DFT results

Formula, Space group, System, Functional, Result, expt.
TiNiSi-type MnCoSi, -, -, "PBEsol+DMFT at 600 K with a fixed double counting, paramagnetic", gap in the paramagnetic DMFT spectral function 0.0 eV; largest equal-time local moment along one axis in DMFT 3.23 μB; DMFT persistent local moment 2.94 μB, -
hexagonal GaP, -, -, DFT-HSE06, theoretical minimum direct energy gap 2.20 eV, "GaP (P63mc): band gap = 2.19 eV (nanostructure, film, 10 K, photoluminescence excitation)"
ZrIrZn, Cmcm, (130) surface, DFT-r2SCAN, specific surface energy 1.7 J m⁻², -
MgAl2GeN4, "Pmn21, #31", -, DFT-HSE06, enthalpy of formation -1.1 eV per atom, -
Hg3AsBr3, "P-3m1, #164", -, r²SCAN+rVV10, enthalpy of formation -0.4 eV per atom, -
NaCl-type BaPo, -, -, r²SCAN+rVV10, D_calc 6.30 g/cc; decomposition energy (negative if stable) -278 meV per atom; energy of cohesion 4.20 eV per atom, density = 6.3 g/cm³ (halite type)
LiNbO3-type FeGaO3, R3c, -, DFT-HSE06, theoretical minimum direct energy gap 3.84 eV; D_calc 5.85 g/cc; decomposition energy (negative if stable) 36 meV per atom, "FeGaO3 (phase not stated): density = 5.53 g/cm³ (Ga(2-x)Fe(x)O3 with x about 1, orthorhombic); FeGaO3 (rhombohedral, R3c): band gap = 2.26 eV (film, nanostructure, UV-vis absorption)"
(111) Mo3B2 surface, "P4/mbm, #127", -, DFT-r2SCAN, specific surface energy 3.1 J m⁻², -